First-principles data

Compound & Space group & Case & observed & Method & Remark & Result \\
\hline
Cs3RbBr2I2 & I4mm & - & - & PBEsol & - & static permittivity 8.4 \\
wurtzite MgO & P63mc & (10-10) surface, 5.7 Å film & MgO (Fm-3m): mean surface energy 1 J/m² (298 K, in vacuum or inert gas) & PBE & - & surface energy 1.25 J/m² \\
In$_5$Al$_2$P$_6$As & Imm2 & - & - & PBE & - & lattice constant a 4.137 Å; lattice constant b 4.145 Å; lattice constant c 41.01 Å \\
SiO$_2$ (silicon(IV) oxide) & P1 & point defect B$_{\mathrm{Si}}$ (site 1 of 4), 1 out of 8 & - & PBEsol & - & net spin moment of the cell 1 μB; largest spin moment on one atom 0.301 μB \\
Cu2Sb-type MnAlGe & P4/nmm & (100) surface, 5.8 Å film & - & PBEsol & - & mean distance to the nearest neighbour 2.483 Å; distance between the film's outermost nuclei 4.143 Å; shortest distance between two atoms 2.438 Å \\
AlYO$_3$(11-20) & P3m1 & 5.0-Å-thick slab & - & HSE06@PBE & - & theoretical smallest direct gap 5.105 eV \\
AlIn2GaSe4 & - & sheet & - & PBE & doubtful & electron affinity 4.38 eV \\
BiSbSeTe$_2$ & R3m & nanosheet, 1-layer slab & - & PBEsol+D3 & - & energy of formation -0.11 eV per atom \\
GeSi$_2$N$_4$ & Cc & - & - & HSE06@PBE & - & theoretical widest gap near the Fermi level 4.827 eV; theoretical gap between filled and empty levels 4.827 eV \\
Sc$_2$GaBAl$_4$N$_8$ & I-4m2 & - & - & PBEsol & - & density 3.734 g/cm³; mean distance to the nearest neighbour 1.839 Å; lattice constant a 6.308 Å; lattice constant c 8.728 Å; mean distance from Ga to its 4 nearest neighbours 1.926 Å; mean distance from B to its 4 nearest neighbours 1.708 Å \\
SrZn$_2$Sb$_2$(10-11) & P-3m1 & 10.4-Å-thick slab & - & PBEsol & - & ionization potential 4.18 eV \\
Zn3CdO4 & P-43m & - & - & vdW-DF & doubtful: the result may have an error that comes from the set-up or the analysis & shear modulus (Hill average) 17.97 GPa; Young's modulus (Hill average) 50.68 GPa; Poisson's ratio (Hill average) 0.410; longitudinal speed of sound in a polycrystal 4.617 km/s; transverse speed of sound in a polycrystal 1.803 km/s; elastic Debye temperature 252.5 K \\
Mg3ZnO4 & C2/m & (010) surface, 4.5 Å film & - & PBEsol & - & ionization potential 4.32 eV \\
MgSiN$_2$ (magnesium silicon nitride) & R3m & - & - & PET-OMAD-S (machine-learned potential) & - & volume 10.9 Å³ per atom \\
GdCuAl$_3$ & I4mm & - & - & SevenNet-l3i5 (machine-learned potential) & - & volume 18.5 Å³ per atom \\
GaAlP$_2$(100) & Pmn2$_1$ & 7.7-Å-thick slab & - & HSE06@PBE & - & electron affinity 3.57 eV \\
PtNiS$_2$ & R3m & neutral point defect Ni$_{\mathrm{S}}$ (next to 3 Ni), 28-atom cell, μ$_i$ = μ$_i$(pure element) & - & rev-vdW-DF2 & - & defect formation energy 2.17 eV \\
As$_2$Se$_3$ (diarsenic triselenide) & P2$_1$/c & nanosheet, 3 layers thick & - & PET-OMat-S+D3(BJ) (machine-learned potential) & - & cleavage energy 0.45 J/m² \\
CoRuSi$_4$ & P4/mmm & - & - & MACE-MPA-0 (machine-learned potential) & doubtful: the cell and its end members may not have kept one structure & energy of mixing from CoSi2 and RuSi2 in the Fm-3m structure -4.343 meV/atom \\
α-trisilicon tetranitride & - & point defect C$_{\mathrm{N}}$ (site 2 of 4), 1 out of 16 & undoped Si3N4 (P31c): optical gap 5.6 eV (powder, diffuse reflectance edge) & PBE & doubtful: the moment doesn't fit the electron count, so bands are partly filled on this k-mesh & theoretical widest gap near the Fermi level 3.033 eV; theoretical gap between filled and empty levels 0.000 eV \\
SrZrO$_3$ (strontium zirconium trioxide) & Imma & - & - & PBE0@PBE & - & theoretical band gap 6.24 eV \\
HfZrN$_2$(010) & C2/m & 4.8-Å-thick slab & - & revPBE & doubtful: it includes the strain energy of another functional's geometry & surface energy 2.70 J/m² \\
ReWMo$_2$O$_{12}$ & I4mm & - & - & SevenNet-l3i5 (machine-learned potential) & - & volume 14.3 Å³ per atom \\
AuTl$_2$(101) & I4/mcm & 11.4-Å-thick slab & - & PBE & - & work function 3.60 eV \\
SnPt2S6 & C2/m & sheet, 1 layer & - & r2SCAN+D3(BJ) & - & energy of formation -0.47 eV per atom \\
ZnTe (zinc telluride) & - & - & longitudinal speed of sound 3.8 km/s (298 K), Debye temperature 220 K (from elastic constants, from measured elastic constants) & PBEsol+D3(BJ)-ATM & - & longitudinal speed of sound in a polycrystal 3.852 km/s; transverse speed of sound in a polycrystal 2.035 km/s; elastic Debye temperature 225.8 K \\
MoN (molybdenum mononitride) & P6$_3$/mmc & (11-20) surface plane, 7.1-Å-thick slab & - & PET-OMat-S (machine-learned potential) & - & surface energy 2.08 J/m² \\
In$_3$GaAlAs$_5$(11-20) & R3m & 8.4-Å-thick slab & - & PBE & - & theoretical band gap 1.19 eV \\
rutile TiO2 & P42/mnm & (110) surface, 13.0 Å film & ionisation energy 8 eV ((110) face) & LDA & - & ionization potential 7.72 eV \\
TaWMo(010) & Fmm2 & 4.6-Å-thick slab & - & PBE & - & work function 4.56 eV \\
2H-MoTe2 & P63/mmc & sheet, 3 layers & MoTe2 (P63/mmc): ionisation energy 4.9 eV ((0001) face, photoemission) & rev-vdW-DF2 & - & ionization potential 5.02 eV \\
Sc2BC2 & - & (110) film, about 9 Å thick & - & PBE & - & work function 3.28 eV \\